DFT results

Q: What does PET-OMat-S (machine-learned potential) give for VMnLa₂O₆ (space group R-3) (remark: without LO-TO splitting)?
A: The highest optical phonon frequency at Γ is 636 cm^-1.

In experiments on unstrained Li6TeO6 (R-3), the volume is 9.70 Å³/atom (diffraction).
Q: What does PET-OMAD-S (machine-learned potential) give for Li₆TeO₆ (space group R-3) (+3.6% biaxial strain parallel to (0001))?
A: The atomic volume is 11 Å3/atom.

Q: What does MACE-MPA-0 (machine-learned potential) give for ordered CdS₀.₇₅Se₀.₂₅ (space group Pmm2) ((001) plane strained biaxially by +1.6%, remaining dimensions unchanged)?
A: The lowest optical phonon frequency at Γ (imaginary shown as negative) is 40.50 cm^-1.

Task: estimate the PBE+D3(BJ) result for MoSeTe (space group P-6m2).
Answer: hole effective mass (harmonic mean over directions) 0.792 m_e, Voigt–Reuss–Hill shear modulus 40.77 GPa, aggregate Young's modulus Y (VRH) 97.04 GPa, second-order elastic constant C11 160.4 GPa and second-order elastic constant C12 35.06 GPa

Task: estimate the GGA-PBE result for Ti₂Ba₂O₅S (space group Pmm2).
Answer: atomic volume 16 Å3/atom

In experiments on unstrained HfO2 (monoclinic, P21/c), the band gap is 5.7 eV.
Q: What does GGA-PBE give for HfO₂ (space group P4₂/nmc) (uniaxial strain ∥ [001]: +2%)?
A: The calculated electronic band gap is 4.7 eV.

Q: What does PET-OMat-S (machine-learned potential) give for TaSi4C5 (space group R3m)?
A: The lowest optical phonon frequency at Γ (imaginary shown as negative) is 78.41 cm^-1.

Q: What does GGA-PBEsol give for Ge₂SiN₄ (space group Cc) (-3% biaxial strain parallel to (010)) (remark: doubtful)?
A: The hole effective mass (harmonic mean over directions) is 1.181 m_e and the elastic strain energy is 29.52 meV atom⁻¹.